Within r²SCAN, cubic aluminum nitride AlN (Fm3̄m, #225) is found to have a G of 240 GPa and a Young's modulus (Y) of 558 GPa. Experimentally, AlN (P63mc) has a shear modulus of 137 GPa (ceramic, 298 K). Experimentally, AlN (hexagonal, P63mc) has a Young's modulus of 345 GPa.

Ba5Gd8Co4O21 (I4/m) was studied in r2SCAN+U, where its average volume per atom equals 14.7 Å³/atom. Experiment gives it a volume of 14.65 Å³/atom (298 K, diffraction).